{"compound": "La5Ge3", "space_group": "P63/mcm", "method": "optB88-vdW", "volume [Å³ per atom]": 30.2}
{"compound": "D022 tantalum trialuminide", "space_group": "I4/mmm", "method": "PET-OMATPES (a learned potential that was trained on r²SCAN), at its own relaxed structure and not DFT's", "volume [Å³ per atom]": 15.6, "experimental value": "volume = 15.75 Å³/atom (293 K, diffraction)"}
{"compound": "Ti2GaN", "space_group": "P63/mmc", "method": "DFT (PBEsol)", "volume [Å³ per atom]": 12.7}
{"compound": "rock-salt SmTe", "space_group": "Fm-3m", "system": "4f electrons in the valence", "method": "LDA+U", "volume [Å³ per atom]": 33.1}
{"compound": "CuSiO3·H2O", "space_group": "R-3", "method": "r²SCAN+D4", "volume [Å³ per atom]": 9.8, "experimental value": "volume = 9.92 Å³/atom (diffraction)"}
{"compound": "vanadium aluminium carbide MAX phase", "space_group": "P6₃/mmc", "method": "r2SCAN meta-GGA", "volume [Å³ per atom]": 11.8}
{"compound": "NaCl-type barium sulphide", "method": "HSEsol", "volume [Å³ per atom]": 31.9, "experimental value": "volume = 32.58 Å³/atom (diffraction)"}
{"compound": "iridium", "method": "r²SCAN+D3", "volume [Å³ per atom]": 14.1, "experimental value": "volume = 14.15 Å³/atom (diffraction)"}
{"compound": "B1 calcium monotelluride", "method": "HSE06+D3", "volume [Å³ per atom]": 30.5, "experimental value": "volume = 31.93 Å³/atom (diffraction)"}
{"compound": "zinc-blende HgSe", "space_group": "F-43m", "method": "revPBE+D3", "volume [Å³ per atom]": 29.1, "experimental value": "volume = 27.98 Å³/atom (diffraction)"}
{"compound": "lithium hydride", "space_group": "Fm-3m", "method": "vdW-DF-cx", "volume [Å³ per atom]": 8.2, "experimental value": "volume = 8.16 Å³/atom (diffraction)"}
{"compound": "hcp terbium metal", "space_group": "P6₃/mmc", "method": "r²SCAN0", "volume [Å³ per atom]": 33.9, "experimental value": "volume = 31.97 Å³/atom (diffraction)"}
{"compound": "WNa₃O₄Cl", "space_group": "P4/nmm", "method": "r2SCAN meta-GGA", "volume [Å³ per atom]": 16.4, "experimental value": "volume = 16.83 Å³/atom (293 K, diffraction)"}
{"compound": "C15 ZrZn2", "space_group": "Fd-3m", "method": "r2SCAN meta-GGA", "volume [Å³ per atom]": 16.6, "experimental value": "volume = 16.86 Å³/atom (diffraction)"}
{"compound": "HgBa₂S₅", "space_group": "Pnma", "method": "r²SCAN+rVV10", "volume [Å³ per atom]": 27.4, "experimental value": "volume = 27.67 Å³/atom (293 K, diffraction)"}
{"compound": "bismuth telluride chloride", "space_group": "P6₃mc", "method": "r²SCAN-L", "volume [Å³ per atom]": 34.6}